Calculated properties

Compound  Space group  Case  experiment  Functional  Remark  Result
Mo2S3Se  P3m1  -  -  optB88-vdW  -  Hill-averaged shear modulus G_H 35.98 GPa; Hill-averaged Young's modulus 89.29 GPa; c11 206.8 GPa; c12 55.07 GPa; c13 12.88 GPa
Si2GeO6  C2  +1.5% uniaxial strain along [100]  -  PBE  -  volume per atom 13.8 A^3/atom
Al2RuMo5  P-4m2  biaxially strained by +0.8% in the (110) plane  -  PBE  doubtful  average DOS within approximately ±0.2 eV of the Fermi level 0.598 states/eV per atom
Ge2Si  Cmcm  -  -  GFN1-xTB (tight binding)  -  volume per atom 23.5 A^3/atom
ZrHf3N4  Cmmm  -  -  PBEsol  -  volume per atom 11.5 A^3/atom
Al4As3Sb  R3m  -  -  LDA  -  average electron effective mass 0.35 m_0
Co2AlNi  P-6m2  -  -  MACE-MPA-0 (machine-learned potential)  without LO-TO splitting  ω_max(Γ) 334 cm-1
NbWAl10  P312  +3% biaxial strain in the (0001) plane  -  r2SCAN  -  volume per atom 16.2 A^3/atom
WSnS2Se2  P3m1  -  -  optB88-vdW  -  volume per atom 22.4 A^3/atom
Ba3Zr2O7  I4/mmm  -  -  rigid-ion Morse (force field)  -  volume per atom 16.1 A^3/atom
LuYSi2O7  C2  -  -  PET-OMAD-S (machine-learned potential)  -  volume per atom 12.8 A^3/atom
Sr2BN2Br  R-3m  -  a = 4.117 Å (powder X-ray diffraction); Sr2BN2Br (trigonal): density = 3.77 g/cm³ (X-ray density)  PBEsol  -  lattice constant a 4.085 angstrom; length of lattice vector c 26.44 angstrom; mass density 3.832 g/cm^3; ⟨d_NN⟩ 2.048 angstrom; shortest Br nearest-neighbour distance 3.255 angstrom; first-shell Br bond distance (max.) 3.255 angstrom
Tl3GeF7  P4/mbm  biaxially strained by -1.6% in the (001) plane  -  PET-MAD-S 1.6 (machine-learned potential)  -  volume per atom 16.8 A^3/atom
TiHfPbSrO6  Pmmm  -  -  PBE  -  formation energy from the elements -2.79 eV per atom
monoclinic Li2CO3  -  biaxially strained by -2.25% in the (100) plane  -  GLLB-SC  doubtful  harmonic average of the effective mass of holes over crystal directions 6.224 m_0
Mo2BiTlO6  Pmm2  -  -  r2SCAN+rVV10  -  calculated E_g 0.00 eV
Ti2HfO5  Cm  -2.4% biaxial strain in the (001) plane  -  PBEsol  -  first-shell O bond distance (max.) 2.236 angstrom; (001) out-of-plane strain 1.892 %
InLiS2  Pna21  sheared by +0.75% between the [100] and [010] axes  unstrained InLiS2 (orthorhombic, Pna21): band gap = 3.57 eV (direct)  HSE06@PBE  -  calculated lowest direct bandgap 3.117 eV
In2PF  P4/nmm  -  -  SevenNet-l3i5 (machine-learned potential)  without LO-TO splitting  ω_max(Γ) 238 cm-1
Li4CrVO6  C2/c  -  -  r2SCAN  -  total magnetic moment per atom 0.25 μ_B/atom
B2 YMg  Pm-3m  -  volume = 27.20 Å³/atom (diffraction)  PET-OMAD-S (machine-learned potential)  -  volume per atom 26.5 A^3/atom
In3GaAs4  Cm  -  -  PBEsol  -  volume per atom 26.8 A^3/atom
In3Ag  I4/mmm  biaxially strained by +1% in the (001) plane  -  MACE-MPA-0 (machine-learned potential)  -  volume per atom 24.5 A^3/atom
AgTe2Se  I4/mmm  ε = -4.5% along [001], all other strain components zero  -  r2SCAN  -  ⟨d_NN⟩ 2.905 angstrom; shortest Te nearest-neighbour distance 2.905 angstrom; first-shell Te bond distance (max.) 2.931 angstrom